Simulation summary

Compound; Symmetry; Case; Functional; Remark; Cell volume per atom [Å3/atom]; observed
AlSiTe₃; C2/m; +1.5% (001) biaxial strain; DFT (LDA); -; 28.7; -
C14 ZrAl2; P63/mmc; -; HSEsol+SOC; -; 17.3; -
Bi₂N; I4₁/amd; -; DFT-r2SCAN; -; 21.4; -
Na₂InGaTe₄; I4̄; at a pressure of 8 GPa; PBEsol+U; -; 26.2; -
GeSiC₃; R3̄m; -; optB88-vdW; -; 10.6; -
LaNi₂P₂; I4/mmm; -1% (001) biaxial strain; r2SCAN+SOC; -; 16.0; unstrained LaNi2P2 (I4/mmm): volume = 15.47 Å³/atom (diffraction)
YScAg₄; C2/m; -; DFT-PBEsol; -; 19.3; -
BaCu₂O₃; Cmmm; -; SevenNet-0 (machine-learned potential); -; 15.5; -
Ba₃Mg₂Cu₂P₄; P3̄m1; -; DFT-r2SCAN; -; 24.1; -
wurtzite ZnTe; P6₃mc; at a pressure of 2 GPa; DFT-r2SCAN; -; 27.5; ZnTe (P63mc) at ambient pressure: volume = 27.59 Å³/atom (diffraction)
CdLaPt₂Al₂; P3̄m1; -; r2SCAN+SOC; -; 19.9; -
RbKNaSb; P6₃mc; -; MS-PBEl; doubtful: the cell isn't fully relaxed; 41.9; -
Pb₃Cd₂S₂Se₃; R3m; -; r2SCAN+rVV10; -; 25.2; -
RbNaCaH₄; I4mm; -; BLYP; -; 19.7; -
MgCu₆In; P6̄m2; -; DFT (LDA); -; 12.8; -
Ti2GeSi3; P4/nmm; -; r2SCAN+D3(BJ)-ATM+SOC; -; 14.4; -
Cl; I4/m; -; HSE06+D3; -; 36.1; Cl (Cmce): volume = 29.05 Å³/atom (diffraction)
TiCoGe; P6̄2m; uniaxial strain ε = -3.6% along [112̄0]; r2SCAN+rVV10; -; 13.2; -
PdNi₃Si₂; P4mm; -; MACE-MPA-0 (machine-learned potential); -; 12.2; -
BaRu₂Sn₂; I4/mmm; -; DFT-r2SCAN; -; 24.3; -
BaLu₂O₄; Fd3̄m; -; DFT-PBEsol; -; 16.5; -
NaCeOsH6; F-43m; at 8 GPa; DFT-HSE06; -; 9.6; -
Sb₄AlNAs₄; I4̄; uniaxial strain ε = -1% along [110]; PET-OMAD-S (machine-learned potential); doubtful: the cells may differ in a second way, such as a distortion that only some of them made, so their differences needn't come from the stated change; 23.8; -
Ba₂ZrSnO₆; P4/mmm; -; DFT-HSE06; -; 14.4; -